Fe3B (space group Pnma), (010) surface, 13.0 Å film
functional: HSE06
theoretical VBM–CBM gap: 0.0 eV

Ca2Ta25C27 (space group Immm), close pair
functional: HSE06
density of states within about 0.4 eV of the Fermi energy: 0.250 states/eV per atom

pyrochlore In₂Ge₂O₇, Ca substituting for In, 1 out of 8
functional: r2SCAN+rVV10
M_tot per cell: 1 μB
max. atomic spin moment m_s: 0.072 μB

La4AgGa (space group P4/mcc), Ba substituting for La, 1 in 16
functional: r2SCAN+SOC
substitution energy E_sub: 0.5 eV

In2 Mg5 Zn1 (space group C2/m, No. 12), neutral In-on-Mg antisite (next to 4 In, 6 Mg and 2 Zn), calculated in a cell of 32 atoms
functional: HSE06
density of states within about 0.4 eV of the Fermi energy: 0.333 states/eV per atom

Al11 As4 Mg1 N8 (space group P3m1, No. 156), dopants far apart
functional: PBEsol
density of states within about 0.4 eV of the Fermi energy: 0.096 states/eV per atom
energy change ΔE on forming the pair from isolated defects: -0.224 eV

Co1 O6 Re1 Sr2 (space group P2₁/c, No. 14), (010) face, film 5.5 angstroms in thickness
functional: PBEsol
remark: not the ground state
max. atomic spin moment m_s: 1.904 μB

Na3 P2 Sb1 Sr3 (space group P31m, No. 157), S substituting for P, 1 out of 6
functional: r2SCAN
unit-cell edge length a: 7.777 angstrom
c-axis lattice parameter: 4.684 angstrom
⟨d_NN⟩ (dopant site, 9-fold coordination): 3.216 angstrom
relative variation of the volume per atom: -0.265 %

La2YNi2B2N3 (space group I4/mmm), (100) surface, 3.6 Å film
functional: HISS
remark: doubtful
density of states within about 0.2 eV of the Fermi energy: 0.359 states/eV per atom

Ir1 Ni1 Y2 (space group P2₁/m, No. 11), (100) face, film 5.2 angstroms in thickness
functional: LDA
density of states within about 0.2 eV of the Fermi energy: 0.741 states/eV per atom

Au3 Pd8 (space group C2/m, No. 12), Ag substituting for Au (next to 12 Pd), 1 out of 9
functional: GAM
density of states within about 0.4 eV of the Fermi energy: 1.452 states/eV per atom

beta-HfMo2O8 (space group C2/c), W substituting for Mo, 1 in 8
functional: HSE06
theoretical largest E_g near the Fermi energy: 4.524 eV
theoretical energy of the lowest unoccupied state relative to the highest occupied state: 4.524 eV

Ca8 Pd6 Sr1 (space group R-3, No. 148)
functional: r2SCAN
mean atomic volume: 27 Å3/atom

Cr1 Ru2 Zn1 (space group P4/mmm, No. 123)
functional: r2SCAN
unit-cell edge length a: 2.914 angstrom
c-axis lattice parameter: 6.105 angstrom

Cr1 In2 O8 Te1 (space group Cmmm, No. 65), (010) face, film 6.9 angstroms in thickness
functional: r2SCAN
VBM depth below vacuum: 6.9 eV

hexagonal Ta₂N (space group P-31m, No. 162), Ru substituting for Ta, 1 out of 18
functional: r2SCAN
substitution energy E_sub: 2.1 eV

As2 Mn1 Sc6 (space group P-62m, No. 189), (10-10) face, film 18.7 angstroms in thickness
functional: HISS
work function: 2.8 eV

MoI3 (space group Pmmn), Te substituting for I (site 2 of 4), 1 in 24
functional: HSE06
theoretical largest E_g near the Fermi energy: 1.211 eV
theoretical energy of the lowest unoccupied state relative to the highest occupied state: 1.211 eV
M_tot per cell: 1 μB

Ba2 Ga1 Sr1 (space group P4/mmm, No. 123), La substituting for Ba, 1 out of 16
functional: SevenNet-0 (machine-learned potential)
substitution energy E_sub: 0.0 eV

La5FeAg2 (space group Pbam), (100) surface, 9.1 Å film
functional: HISS
density of states within about 0.2 eV of the Fermi energy: 0.753 states/eV per atom

Se2 V1 (space group P-6m2, No. 187), 2D slab, 2 layers thick
functional: rVV10
work function: 5.5 eV
expt.: Se2 V1 (P-3m1): work function = 5 eV (film, 1 layer, 300 K, synchrotron photoemission)

A15 V₃Sb, Ge substituting for Sb, 1 out of 8
functional: BEEF-vdW
remark: doubtful: it includes the strain energy of another functional's geometry
substitution energy E_sub: -0.4 eV

As4O2SeS3 (space group Cm)
functional: HSE06+D3
remark: doubtful
harmonic mean of the directional hole effective masses: 1.091 m0

Cu1 Pd1 Zn2 (space group P4/mmm, No. 123), In substituting for Pd, 1 out of 8
functional: HSE06
density of states within about 0.4 eV of the Fermi energy: 0.240 states/eV per atom

P1 S2 Se3 Y6 (space group C2/m, No. 12)
functional: HSE06
density of states within about 0.4 eV of the Fermi energy: 0.318 states/eV per atom

Ag1 Al4 Co2 (space group R-3m, No. 166)
functional: PBEsol
polycrystalline transverse sound velocity: 3.054 km/s
Debye temperature from elastic constants: 424.7 K

Hf2Mo3Si4 (space group P21/c)
functional: PET-OMat-S (machine-learned potential)
mean atomic volume: 16 Å3/atom

Bi2 Pd4 Sr1 (space group I4/mcm, No. 140)
functional: PET-OMat-S (machine-learned potential)
bulk elastic modulus: 80 GPa

Ba2Ru2AsPF2 (space group Imma)
functional: PET-MAD-S 1.6 (machine-learned potential)
polycrystalline transverse sound velocity: 2.474 km/s
Debye temperature from elastic constants: 301.2 K

Al1 Cu9 In2 (space group Immm, No. 71)
functional: LDA
theoretical VBM–CBM gap: 0.0 eV

Mn1 Rh3 Sc2 (space group Cmmm, No. 65)
functional: optB88-vdW
density of states within about 0.2 eV of the Fermi energy: 0.345 states/eV per atom
degree of spin polarisation around E_F: 27.89 %
max. atomic spin moment m_s: 3.658 μB

Cd1 Hg1 Te5 Zn3 (space group Cm, No. 8), neutral vacant Te site (site 2 of 5), 30-atom supercell, referenced to the pure elements
functional: PBEsol
remark: doubtful: the cell, or its vacuum, may be too small for this result
energy of formation: 1.9 eV